orthorhombic ordered In₀.₅Ga₀.₅P₀.₇₅As₀.₂₅ (Amm2, No. 38), neutral vacant gallium site (next to 2 As and 2 P), calculated in a cell of 32 atoms / DFT-r2SCAN (remark: doubtful: the moment doesn't fit the electron count, so bands are partly filled on this k-mesh) / total spin magnetic moment of the cell: 1.333 Bohr magnetons / largest single-site spin moment (m_max): 0.216 Bohr magnetons
Cr4NiGaS8 (F-43m) / PBEsol+DMFT / largest local d moment surviving at long times in the paramagnet: 2.972 Bohr magnetons / largest instantaneous d-shell moment m_inst: 3.224 Bohr magnetons
monoclinic LaTaO₄ (P2₁/c, No. 14), substitutional tin on the tantalum site, 12.5% Sn-doped / DFT-r2SCAN / unit-cell edge length a: 7.717 Å / unit cell dimension b: 5.558 Å / unit-cell parameter c: 7.830 Å / doped-site bond distance d_avg, averaged over the 6 nearest neighbours: 2.054 Å / relative change in volume per atom: 0.479 %
trigonal Ta₄Nb₂C₃ (P31m, No. 157), neutral tantalum antisite on the niobium site, calculated in a cell of 27 atoms / DFT-HSE06 / electronic density of states near the Fermi level (within about 0.4 eV): 0.197 states/eV per atom
tetragonal La₃W₂N₆ (1 0 1) (I4/mmm, No. 139), 11.7 Å thick layer / r2SCAN+SOC / electronic density of states near the Fermi level (within about 0.2 eV): 0.249 states/eV per atom
Y3ScIr4 (P4/mmm), (110) surface, 6.9 Å film / DFT-r2SCAN / surface energy σ: 1.6 J/m^2
InCdTiCl6 (P312), (11-20) surface, 9.9 Å film / DFT-HSE06 / ⟨d_NN⟩: 2.462 Å / film thickness measured between the outermost atomic centers: 9.887 Å / minimum interatomic distance: 2.236 Å
tetragonal V₂CrMo₃Mn₆ (I4mm, No. 107) / DFT-r2SCAN (remark: doubtful: the cells may be in different spin or electronic states, so their differences needn't come from the stated change) / D_calc: 8.689 g/cc / ⟨d_NN⟩: 2.470 Å / unit-cell edge length a: 4.061 Å / unit-cell parameter c: 17.88 Å / average distance between Cr and its 8 nearest neighbours: 2.478 Å / average distance between Mo and its 8 nearest neighbours: 2.571 Å
tetragonal NbOBr₃ (P4̄2₁m, No. 113), neutral vacant bromine site (1-fold site), supercell size: 40 atoms, reference: pure elements / r2SCAN+rVV10 (remark: doubtful: it includes the strain energy of another functional's geometry) / formation enthalpy: 2.3 eV
tetragonal Ca₂Ru₂O₇ (I4₁/amd, No. 141), substitutional sulfur on the oxygen site (next to 4 Ca), 1-in-28 replacement / vdW-DF3-opt2 / electronic density of states near the Fermi level (within about 0.4 eV): 0.578 states/eV per atom
palmierite-type Sr₃V₂O₈, substitutional phosphorus on the vanadium site, 1-in-8 replacement / DFT-r2SCAN / energy of substitution: -0.2 eV
trigonal LaCoPoO₆ (112̄0) (P312, No. 149), 10.4 Å thick layer / HISS / ionization potential (IP): 7.1 eV
monoclinic ordered Sn₀.₅Ge₀.₅Bi₂Se₄ (Cm, No. 8) / DFT (LDA) / formation energy: -0.3 eV/atom
Zr2CSi (Pmn21), (100) surface, 8.0 Å film / DFT-r2SCAN / calculated energy gap: 0.0 eV
hexagonal MgFe₆Ge₆ (P6/mmm, No. 191), neutral vacant germanium site (site 2 of 3), calculated in a cell of 39 atoms / DFT-r2SCAN / electronic density of states near the Fermi level (within about 0.4 eV): 0.488 states/eV per atom / spin polarization around the Fermi energy: -23.91 % / total spin magnetic moment of the cell: 41.05 Bohr magnetons / largest single-site spin moment (m_max): 2.599 Bohr magnetons
trigonal Pt₈Ag (0001) (P3̄1m, No. 162), 20.4 Å thick layer / DFT-PBEsol / E_vac − E_F: 5.8 eV
orthorhombic Pd₆Cu₅Ge (Immm, No. 71), neutral vacant copper site (next to 8 Pd), calculated in a cell of 24 atoms / DFT-r2SCAN / electronic density of states near the Fermi level (within about 0.4 eV): 0.278 states/eV per atom
La2PdO2 (I4/mmm) / DFT-HSE06 / calculated largest energy gap near the Fermi level: 0.249 eV / calculated energy separation between the highest filled and lowest empty states: 0.249 eV
tetragonal Zr₅Ru (P4/mmm, No. 123) / DFT (LDA) / electronic density of states near the Fermi level (within about 0.2 eV): 1.067 states/eV per atom
B82-Zr2Al (P63/mmc) / DFT-r2SCAN / elastic modulus C33: 200.4 GPa / elastic modulus C44: 63.97 GPa / Poisson's ratio from the Hill-averaged bulk and shear moduli: 0.267 / aggregate compressional wave velocity V_P: 5.749 km s⁻¹ / v_t (polycrystal): 3.240 km s⁻¹ / θ_D from elastic constants: 391.7 K
PtSSe, substitutional iodine on the selenium site (site 3 of 4) in a sheet, 1-in-12 replacement / DFT (LDA) (remark: doubtful) / E_vac − E_F: 4.8 eV
21R-SiC, substitutional selenium on the carbon site (site 1 of 7), 14.3% Se-doped / DFT-r2SCAN / doped-site bond distance d_avg, averaged over the 4 nearest neighbours: 2.876 Å / relative change in volume per atom: 17.90 %
cubic Sc₂Pd (Fd3̄m, No. 227), substitutional silver on the palladium site, 1-in-8 replacement / DFT-HSE06 (remark: doubtful) / total spin magnetic moment of the cell: 0.493 Bohr magnetons / largest single-site spin moment (m_max): 0.026 Bohr magnetons
open-framework Si (Si24) (Cmcm, No. 63) / DFT-PBEsol / average volume per atom: 22 Å³ per atom [experiment: Si (Fd-3m): volume 20.02 Å³/atom (diffraction)]